Calculated properties

## MgGaBSe2STe (P1)
GGA-PBEsol results
calculated smallest valence-to-conduction band gap at the same k-point: 2.062 eV

## TiVMo2N4 (P3m1), lattice parameters set to ZrVMo2N4 values
LDA results
average DOS within approximately ±0.2 eV of the Fermi level: 0.498 states/eV per atom

## SrLi2InGe (I4mm)
PET-OMAD-S (machine-learned potential) results
Voigt–Reuss–Hill shear modulus: 15.02 GPa
Young's modulus (Voigt–Reuss–Hill average): 38.23 GPa
elastic stiffness constant C11: 43.21 GPa
elastic stiffness constant C12: 22.38 GPa
elastic stiffness constant C13: 23.37 GPa
elastic stiffness constant C33: 31.22 GPa

## V2Mn4GeSi (P4/mmm)
HSE12 results
elastic stiffness constant C33: 448.2 GPa
elastic stiffness constant C44: 24.24 GPa
Poisson's ratio (Hill): 0.399
longitudinal wave velocity of the polycrystalline aggregate: 6.668 km/s
polycrystalline transverse sound velocity: 2.739 km/s
θD from the mean sound velocity: 412.5 K

## FeCoPtNi (Pmmm), -1% (001) biaxial strain
PET-OMat-S (machine-learned potential) results
ΔE vs. the undeformed cell: 2.202 meV atom⁻¹
mean in-plane normal stress in the tension-positive convention: -2.902 GPa

## Ta2WGe2 (P4/mbm)
PET-OMat-S (machine-learned potential) results
lowest optical phonon frequency at Γ (imaginary shown as negative): 46.66 1/cm

## lithium arsenate (Li3AsO4) (P-43n), -3% (001) biaxial strain
LAK results
median optical excitation energy: 11.57 eV

## Pt4Cd3Al (I4/mmm)
HSE results
volume: 16.4 Å³ per atom

## Ge6H22N2O6P2 (P21/c)
MACE-MPA-0+D3(BJ) (machine-learned potential) results
volume: 12.3 Å³ per atom

## ScTe (P63/mmc), +1% biaxial strain in the (0001) plane
r²SCAN results
calculated band gap: 0.00 eV

## Y3Pd3Zn2Cd (Amm2)
GGA-PBEsol results
ΔEf: -0.73 eV per atom

## manganese selenide (MnSe) (P63/mmc)
GGA-PBEsol results
remark: not the ground state
calculated band gap: 0.00 eV
measured: MnSe (NaCl type, Fm-3m): band gap = 2.5 eV

## AgCu4NiSn2 (Pmm2), -1% uniaxial strain along [010]
MACE-MPA-0 (machine-learned potential) results
volume: 14.9 Å³ per atom

## Hf3Ti3CoSeS (P-6)
LDA results
average DOS within approximately ±0.2 eV of the Fermi level: 0.619 states/eV per atom

## CdBi2S4 (R-3m)
rev-vdW-DF2 results
volume: 24.4 Å³ per atom

## HfMn2Al5 (I4/mmm)
r²SCAN results
volume: 15.2 Å³ per atom

## Sn5C3Ge2 (P3m1)
GGA-PBEsol results
a: 3.803 angstrom
lattice constant c: 16.29 angstrom
theoretical density: 6.306 g/cm3
average nearest-neighbour interatomic distance: 2.282 angstrom
shortest center-to-vertex distance in the Sn coordination polyhedron: 2.191 angstrom
maximum distance from Sn to its first-shell neighbors: 2.287 angstrom

## K2SrSb2O7 (I4/mmm)
GGA-PBEsol results
bulk elastic modulus: 94 GPa

## TaIrNi2 (P4/mmm), lattice parameters set to TaCoNi2 values
r²SCAN results
bulk elastic modulus: 413 GPa

## Cu8SF6 (R-3)
PET-MAD-S 1.6+D3(BJ) (machine-learned potential) results
remark: doubtful: it relaxed to a cell whose proportions differ from the given one's by over 8%
ΔEf: -0.94 eV per atom

## calcium hydride (CaH2) (Fm-3m), -1% (001) biaxial strain
r2SCAN0 results
volume: 13.1 Å³ per atom
measured: unstrained CaH2 (Pnma): volume = 11.98 Å³/atom (diffraction)

## magnesium manganite (MgMn2O4) (R3m)
r²SCAN results
remark: not the ground state
ΔEf: -2.37 eV per atom

## C4H3P3 (Pc)
HSE06+D3 results
remark: doubtful
me*: 0.98 m0

## Hf6Ga2B (P4/mmm)
GGA-PBEsol results
R(589 nm): 50.21 %
refractive index at 589 nm: 3.895
imaginary part of the refractive index at 589 nm: 2.707
refractive index at 193 nm: 1.339
imaginary part of the refractive index at 193 nm: 2.176